Calculated properties

Ti5Co4Pt (P4/mmm) by EAM (force field) (remark: doubtful: it relaxed to a cell whose proportions differ from the given one's by over 8%) -> average volume per atom 14.6 Å³ per atom
rutile-type SiO2 by non-SCC DFTB (tight binding) -> average volume per atom 7.5 Å³ per atom [expt.: volume = 7.77 Å³/atom (diffraction)]
Cu3AsS2Se2 (Fmm2), (100)-plane biaxial strain: +2.4% by DFT-PBEsol -> average volume per atom 19.9 Å³ per atom
Ba3GeAlSn2 (Imm2), uniaxial strain ∥ [100]: -3% by DFT-PBEsol -> average volume per atom 33.0 Å³ per atom
Ta2Nb7 (C2/m), at p = 2 GPa by MACE-MPA-0 (machine-learned potential) -> average volume per atom 18.1 Å³ per atom
CF2OS (P21/c) by r2SCAN+rVV10 -> average volume per atom 14.8 Å³ per atom
NiCo2HfO6 (R3) by MACE-MPA-0 (machine-learned potential) -> average volume per atom 10.5 Å³ per atom
Sn2Ge2Si3 (R3m), (0001)-plane biaxial strain: -0.8% by GFN1-xTB (tight binding) -> average volume per atom 25.3 Å³ per atom
VMnFeGa (F-43m), uniaxial strain ∥ [111]: +1.2% by DFT-PBEsol -> average volume per atom 11.6 Å³ per atom
Zr4N4BrClI2 (Aem2) by HSE06+D3 -> average volume per atom 23.4 Å³ per atom
Na2Hg2CaBi2 (R-3m) by HISS -> average volume per atom 30.3 Å³ per atom
MgYAg2 (P4/mmm) by DFT (r2SCAN) -> average volume per atom 21.1 Å³ per atom
ScHfPb (P4/nmm) by DFT (r2SCAN) -> average volume per atom 23.9 Å³ per atom
wurtzite-derived BeSiN2, (001)-plane biaxial strain: -0.75% by hybrid DFT (HSE06) -> average volume per atom 8.2 Å³ per atom [expt.: unstrained BeSiN2 (Pna21): volume = 8.36 Å³/atom (diffraction)]
U2RhIn8 (P4/mmm) by DFT-PBEsol (remark: not the ground state) -> average volume per atom 22.8 Å³ per atom
Sc3Co4Cu (R-3m) by SevenNet-0 (machine-learned potential) -> average volume per atom 14.2 Å³ per atom
Nb3MoAl2C2 (P3m1) by DFT (r2SCAN) -> average volume per atom 14.2 Å³ per atom
Nb7Co (Pm-3) by MACE-MPA-0 (machine-learned potential) -> average volume per atom 17.5 Å³ per atom
Ti2SiGeO8 (I-4m2) by SCAN+rVV10 -> average volume per atom 10.0 Å³ per atom
Mn2Al2Si (P-3m1) by MACE-MPA-0 (machine-learned potential) -> average volume per atom 14.4 Å³ per atom
Pb3S2Te (P-3m1), P3m1 ordering, 33% unlike pairs by DFT-PBEsol -> average volume per atom 28.0 Å³ per atom
ErZrCo2 (Fm-3m), +1.5% biaxial strain in the (110) plane by MACE-MPA-0 (machine-learned potential) -> average volume per atom 17.4 Å³ per atom
Kr (Im-3m) by HSE06+D3 (remark: doubtful: two programs disagree under rVV10) -> average volume per atom 55.4 Å³ per atom
Cr5B3 (I4/mcm) by PET-MAD-S 1.6 (machine-learned potential) -> average volume per atom 9.0 Å³ per atom [expt.: volume = 9.18 Å³/atom (diffraction)]